According to HSE06 hybrid DFT, Na4BeN2 (R-3m) has a calculated energy band gap of 1.27 eV.

At the r2SCAN meta-GGA level, Li2TaNbO4 (No. 187) shows a calculated energy band gap of 1.78 eV.

According to r2SCAN+U, Fe2GeO4 (Fd-3m) has a calculated energy band gap of 1.67 eV. In experiments on it, the optical gap is 2.3 eV (spinel, single crystal, approximate, optical absorption edge).

According to HSE06 hybrid DFT, anatase HfO2 has a calculated energy band gap of 6.13 eV. In the lab, HfO2 (phase not stated) shows a band gap of 5.68 eV (approximate value).

According to DFT (PBE), MoS2 (No. 8) has a calculated energy band gap of 0.17 eV.

At the DFT (PBE) level, UNb3 (P4/mmm) shows a calculated energy band gap of 0.00 eV.

At the HSE06 hybrid DFT level, Li3InBr6 (No. 12) shows a calculated energy band gap of 3.48 eV.

According to r2SCANh, K2TiO3 (Cmc21) has a calculated energy band gap of 5.17 eV.

According to HSE06 hybrid DFT, delta-LiAlO2 has a calculated energy band gap of 8.10 eV.

At the HSEsol level, Mg3ZnSe4 (No. 221) shows a calculated energy band gap of 0.18 eV.

According to r2SCAN meta-GGA, Ca2AgBiS4 (No. 69) has a calculated energy band gap of 1.27 eV.

At the HSE06 hybrid DFT level, BaBiO2Cl (Cmcm) shows a calculated energy band gap of 4.37 eV. Measurements on it find a band gap of 3.71 eV (powder, UV-vis diffuse reflectance).

At the HSE06 hybrid DFT level, KCuZrS3 (No. 63) shows a calculated energy band gap of 1.49 eV. As measured, it has a band gap of 1.4 eV (powder, diffuse reflectance).

At the HSE06 hybrid DFT level, KLiIn (No. 121) shows a calculated energy band gap of 0.44 eV.

At the DD-r2SCANH with spin-orbit coupling level, CsAlI4 (No. 82) shows a calculated energy band gap of 5.71 eV.

At the r2SCANh level, Mg2NbO3(BO3) (No. 146) shows a calculated energy band gap of 5.77 eV.